Computed values

As measured, AlAs (F-43m) has a smallest direct gap of 3.13 eV (Γ point). When SC16 aluminium arsenide is calculated with revTPSS, the theoretical minimum direct energy gap is 0.528 eV.
When In5P3As2 in R3m (at 1.5 GPa) is calculated with GGA-PBEsol, the ΔV/V0 is -2.251 %.
When NaMnAs in P4/nmm (-1.2% biaxial strain parallel to (110)) is calculated with GGA-PBE (remark: doubtful: the gap is so narrow that the bands may be inverted), the electron effective mass is 1.80 mₑ.
We ran PET-MAD-S 1.6 (machine-learned potential) on Cd2ZnN2 in I4/mmm (remark: without LO-TO splitting) and found that its maximum zone-center phonon frequency (no LO-TO splitting) is 670 1/cm.
We ran r2SCAN+rVV10 on SnTiS2Se2 in P3m1 (+1% biaxial strain parallel to (0001)) and found that its cell volume per atom is 23 Å³/atom.
When AlB3As4 in Imm2 is calculated with PBE+D3(BJ) (remark: doubtful), the average DOS within approximately ±0.2 eV of the Fermi level is 0.068 states/eV per atom.
In the lab, unstrained RuGe0.5Si0.5 (alloy, P213) shows a band gap of 0.2 eV (electrical transport). We ran LDA on ordered RuGe0.5Si0.5 in P2_1 (under uniaxial strain of -1.6% in the [010] direction) (remark: doubtful: the gap is so narrow that the bands may be crossed or inverted) and found that its theoretical minimum direct energy gap is 0.222 eV.
We ran WC on HfTiNbN3 in P3m1 and found that its average DOS within approximately ±0.2 eV of the Fermi level is 0.379 states/eV per atom.